We ran DFT-PBEsol on CuCd (P4/mmm) and found that its bulk modulus K is 109 GPa. We ran DFT-PBEsol on Ga2AlPSb2 (I-4m2) and found that its wavenumber of the lowest-lying optical phonon at the Brillouin zone centre (negative if imaginary) is 53.03 1/cm, its Tr(κL)/3 at 300 K is 16.29 W m-1 K-1, its 300 K lattice thermal conductivity (LTC) transverse to the c axis is 18.74 W m-1 K-1 and its average κL at 300 K (isotopically pure) is 16.61 W m-1 K-1. We ran AM05 on NaInO2 (R-3m) (+2.4% biaxial strain in the (0001) plane) and found that its strain energy is 11.02 meV per atom and its average in-plane stress (tensile positive) is 5.865 GPa. When tetragonal PbTiO3 (P4mm) (-3% biaxial strain in the (001) plane) is calculated with GW (G0W0 from LDA), the calculated E_gap is 3.37 eV. We ran PBE+D3(BJ) on Al2AsSb (P-4m2) (remark: doubtful) and found that its mean electronic dielectric constant ε∞ is 10.96 and its long-wavelength index of refraction (isotropic average) is 3.310. When L12 Ni3Ge (Pm-3m) is calculated with DFT-r2SCAN, the wavenumber of the lowest-lying optical phonon at the Brillouin zone centre (negative if imaginary) is 170.3 1/cm. We ran DFT-PBEsol on A-type La2O3 (under uniaxial strain of -1% in the [11-20] direction) (remark: without LO-TO splitting) and found that its highest Γ-point phonon frequency is 440 1/cm. Experimentally, unstrained La2O3 (P-3m1) has a highest zone-centre phonon of 408 cm⁻¹ (single crystal, Raman spectroscopy). We ran DFT-PBEsol on wurtzite BeO (P63mc) (at 5 GPa) and found that its volume strain εV is -2.164 %. When TiVC2 (R-3m) is calculated with DFT-r2SCAN, the mass density is 5.370 g/cm³, the average distance from each atom to its closest neighbor is 2.105 Å, the unit-cell parameter a is 2.992 Å, the cell parameter along the c axis is 14.70 Å and the average V-site bond length (6 nearest neighbors) is 2.091 Å. We ran PET-OMAD-S (machine-learned potential) on RhS2 (P42/mnm) and found that its atomic volume is 17.1 Å^3/atom. In the lab, RhS2 (Pa-3) shows a volume of 14.40 Å³/atom (diffraction). When TaVC2 (P-6m2) is calculated with DFT-r2SCAN, the heat of formation is -0.51 eV/atom. We ran SCAN on BeWO4 (F-43m) and found that its atomic volume is 19.8 Å^3/atom. We ran DFT (LDA) on zinc-blende ZnS (F-43m) (+0.8% biaxial strain in the (001) plane) and found that its average electron effective mass is 0.16 m_0. When unstrained ZnS (cubic, F-43m) is measured, the electron mass is 0.34 m_e. We ran rev-vdW-DF2 on TiSb2 (I4/mcm) (+1.5% biaxial strain in the (001) plane) and found that its atomic volume is 22.0 Å^3/atom. In the lab, unstrained TiSb2 (I4/mcm) shows a volume of 21.51 Å³/atom (293 K, diffraction). We ran DFT-PBEsol on ScAlGaN3 (P3m1) and found that its wavenumber of the lowest-lying optical phonon at the Brillouin zone centre (negative if imaginary) is 134.7 1/cm, its mean electronic dielectric constant ε∞ is 8.013, its Tr(κL)/3 at 300 K is 9.968 W m-1 K-1, its 300 K lattice thermal conductivity (LTC) transverse to the c axis is 11.03 W m-1 K-1, its lattice thermal conductivity κL along c at 300 K is 7.837 W m-1 K-1 and its average κL at 300 K (isotopically pure) is 9.999 W m-1 K-1. When PtCuAl2 (P2/m) is calculated with DFT-PBEsol, the DOS near EF (about ±0.2 eV) is 0.320 states/eV per atom, the Fermi velocity averaged over the Fermi surface is 7.407 10⁵ m/s, the Hill-averaged shear modulus GH is 61.15 GPa, the modulus of elasticity (Hill average) is 162.6 GPa, the Poisson's ratio (Hill) is 0.329 and the isotropic aggregate VP is 5.080 km s⁻¹.